With r²SCAN+U, we obtain for Fe2BrF5 (Amm2, orthorhombic) a volume of 16.5 Å³ per atom.
Calculations on U2ZrSe3S3 (P-62m) with r2SCAN meta-GGA yield a volume of 21.0 Å³ per atom.
Calculations on intermetallic Li2PrPb6 (F-43m, cubic) with r2SCAN meta-GGA yield a volume of 28.4 Å³ per atom.
With r2SCAN meta-GGA, we obtain for BaCuSeF (P4/nmm) a volume of 20.4 Å³ per atom.
With r2SCAN meta-GGA, we obtain for cobalt germanide (Co8Ge) (R-3, rhombohedral) a volume of 11.2 Å³ per atom.
Measurements on Na2S (Fm-3m) find a volume of 23.39 Å³/atom (diffraction). Calculations on Na2S (P42/mmc) with r2SCAN meta-GGA yield a volume of 23.3 Å³ per atom.
With GGA-PBE, we obtain for Li2CrMoF8 (Cmmm) a volume of 12.0 Å³ per atom.
With GGA-PBE, we obtain for intermetallic Hf4Ta2V7Mo5 (C2/m, monoclinic) a volume of 16.6 Å³ per atom.
With r2SCAN meta-GGA, we obtain for rubidium manganese selenide (Rb2Mn3Se4) (Ibam, orthorhombic) a volume of 27.9 Å³ per atom.
Measurements on CaMn2O4 (Pbcm) find a volume of 10.84 Å³/atom (280 K, diffraction). With r²SCAN+U, we obtain for CaMn2O4 (Pbcm) a volume of 10.9 Å³ per atom.
With r2SCAN meta-GGA, we obtain for ullmannite-type BiIrSe a volume of 21.3 Å³ per atom.
Calculations on cesium palladium bromide (Cs2PdBr6) (P-3m1, trigonal) with HSEsol yield a volume of 34.7 Å³ per atom.
With r²SCAN+rVV10, we obtain for BiSn2Se2Br3 (Cmc21, orthorhombic) a volume of 31.4 Å³ per atom.
Calculations on lithium titanium oxide (Li4TiO4) (P-43m, cubic) with HSE06 hybrid DFT yield a volume of 9.4 Å³ per atom.
In the lab, PdBr2 (C2/c) shows a volume of 27.39 Å³/atom (diffraction). Calculations on palladium bromide (PdBr2) (C2/m, monoclinic) with r²SCAN+rVV10 yield a volume of 26.8 Å³ per atom.
Calculations on FeGa2O3(PO4) (Cm, monoclinic) with r²SCAN+U yield a volume of 11.3 Å³ per atom.
Calculations on Ba3BN3 (P4/mmm, tetragonal) with r²SCAN+rVV10 yield a volume of 20.8 Å³ per atom.
Calculations on Lu3BC3 (Cmcm) with r2SCAN meta-GGA yield a volume of 13.8 Å³ per atom.
With r²SCAN+rVV10, we obtain for MnVO3 (P-1) a volume of 10.3 Å³ per atom.
Calculations on Sm3CBi (Cmcm, orthorhombic) with r2SCAN meta-GGA yield a volume of 26.0 Å³ per atom.
With r2SCAN meta-GGA, we obtain for Cu3VSe4 (P-43m) a volume of 21.7 Å³ per atom.
Calculations on MnC2O5 (C2) with GGA-PBE yield a volume of 17.4 Å³ per atom.
With r2SCAN meta-GGA, we obtain for barium manganese palladium arsenide (BaMnPdAs2) (P4/mmm, tetragonal) a volume of 23.1 Å³ per atom.
With r²SCAN+rVV10, we obtain for Cs3Mo5S10Cl3 (P21, monoclinic) a volume of 26.9 Å³ per atom.
Calculations on niobium molybdenum iodide (NbMoI8) (Ccc2, orthorhombic) with r²SCAN+rVV10 yield a volume of 37.3 Å³ per atom.
Calculations on Li2Eu2SbAs (P21/m, monoclinic) with r2SCAN meta-GGA yield a volume of 23.9 Å³ per atom.
Calculations on sodium palladium sulfide (Na2PdS2) (Cmc21, orthorhombic) with r²SCANh yield a volume of 19.9 Å³ per atom.
Calculations on TlRhSn2S6 (P-31m) with r²SCAN+rVV10 yield a volume of 26.7 Å³ per atom.
With r2SCAN meta-GGA, we obtain for Cs2LiBiF6 (Fm-3m) a volume of 17.6 Å³ per atom.
With r²SCAN+U, we obtain for potassium iron oxide (KFe3O6) (C2/m, monoclinic) a volume of 14.4 Å³ per atom.
Calculations on potassium lutetium cadmium fluoride (KLuCdF6) (P-6, hexagonal) with r2SCAN meta-GGA yield a volume of 12.6 Å³ per atom.
In the lab, VS (P63/mmc) shows a volume of 14.21 Å³/atom (diffraction). With r2SCAN meta-GGA, we obtain for vanadium sulfide (VS) (P63/mmc, hexagonal) a volume of 15.7 Å³ per atom.